First-principles data

HSE06 hybrid DFT run on Al3Te2Se2 (C2/m) finished: V/N = 23 A^3/atom
DD-PBE0 run on PbTaNbV2O11 (R3m) finished: theoretical energy band gap = 4.1 eV
PET-MAD-S 1.6+D3(BJ) (machine-learned potential) run on ordered SiS0.5Se1.5 (C2/m), C2/m order with 50% unlike pairs finished: largest normal-mode wavenumber at the simulation cell's Brillouin-zone center = 566.6 cm^-1, ΔE relative to the Cm configuration = -0.251 meV/atom
SevenNet-l3i5 (machine-learned potential) run on CrMoCN (P3m1), +2% biaxial strain in the (0001) plane, other dimensions held finished: strain-induced change in total energy = 20.69 meV/atom, average in-plane stress (σxx + σyy)/2 (tensile > 0) = 15.85 GPa
DFT-LDA run on PbIrF6 (R-3) (remark: doubtful: it includes the strain energy of another functional's geometry) finished: ΔHf = -2.0 eV atom⁻¹
SevenNet-0 (machine-learned potential) run on ordered SrTa0.5Nb0.5NO2 (P4cc), at 7.5 GPa finished: V/N = 13 A^3/atom
HSE06+D3(BJ) run on In3B3N4As2 (Amm2) finished: theoretical energy band gap = 0.0 eV
r2SCAN+rVV10 run on stannite-type CuMn2InSe4, -0.5% uniaxial strain along [110] finished: CBM effective mass = 0.23 m_e
HSE06@PBE run on caesium iodate (R3m), -2.4% biaxial strain in the (0001) plane finished: theoretical energy band gap = 3.9 eV [experiment: unstrained CsIO3 (R3m): band gap 4.2 eV (powder)]
GW (G₀W₀@HSE06) run on BaCaSbH (P63mc) finished: theoretical energy band gap = 2.8 eV
HSE06 hybrid DFT run on CrSb2Se6 (R3) finished: theoretical energy band gap = 0.0 eV
DFT (PBEsol) run on WAg7 (I4/mmm) finished: theoretical energy band gap = 0.0 eV
DFT-LDA run on hydrogen chloride (Pnma) finished: orientationally averaged effective hole mass (harmonic average) = 1.187 m_e
mBEEF run on FeRhNi4 (Amm2) finished: electronic DOS in a window of about ±0.2 eV centered on the Fermi energy = 0.564 states/eV per atom, spin polarisation in the vicinity of the Fermi level = -56.14 %, max. atomic spin moment ms = 3.151 μB
GAM run on β-manganese(II) pyrovanadate (C2/m), -2.4% biaxial strain in the (001) plane finished: theoretical energy band gap = 1.1 eV [experiment: unstrained Mn2V2O7 (beta, monoclinic thortveitite-like, C2/m): band gap 1.75 eV (powder, UV-vis diffuse reflectance)]
MS-PBEl run on Sr3RuO6 (R-3) (remark: doubtful: the average over energy may be far from the value at the Fermi level itself, and can even change the other way) finished: electronic DOS in a window of about ±0.4 eV centered on the Fermi energy = 0.362 states/eV per atom